Computed values

Mg<sub>6</sub>GeO<sub>8</sub> in No. 225, +0.8% biaxial strain in the (001) plane | rigid-ion Morse (force field) | V/N: 10.2 Å3/atom
Pt in No. 166 | HSE12s | V/N: 15.2 Å3/atom [measured: Pt (Fm-3m): volume 15.08 Å³/atom (diffraction)]
TaAl in No. 221 | DFT (r2SCAN) | V/N: 16.5 Å3/atom
ordered Ta<sub>0.5</sub>Nb<sub>0.5</sub> in No. 25 | DFT (PBEsol) | V/N: 17.6 Å3/atom
DyOF in R-3m | MACE-MPA-0 (machine-learned potential) | V/N: 13.5 Å3/atom
BeHg3S4 in P-43m, +1.2% biaxial strain in the (001) plane | hybrid DFT (HSE06) | V/N: 22.7 Å3/atom
Cr<sub>3</sub>WB<sub>4</sub> in No. 7, -1.2% biaxial strain in the (001) plane | DFT (PBEsol) | V/N: 8.6 Å3/atom
Ag4Si2TeSe5 in Cm | DFT (r2SCAN) | V/N: 25.7 Å3/atom
Nb5Ir in C2/m | HISS | V/N: 17.0 Å3/atom
stannite Cu<sub>2</sub>CdSnS<sub>4</sub> in No. 121 | MACE-MPA-0+D3(BJ) (machine-learned potential) | V/N: 20.8 Å3/atom
MnTe<sub>2</sub> in No. 64 | DFT-LDA | V/N: 23.1 Å3/atom [measured: MnTe2 (Pa-3): volume 27.89 Å³/atom (diffraction)]
ordered Mg<sub>0.5</sub>Cd<sub>0.5</sub>S<sub>0.75</sub>Se<sub>0.25</sub> in No. 35 | DFT (r2SCAN) | V/N: 24.8 Å3/atom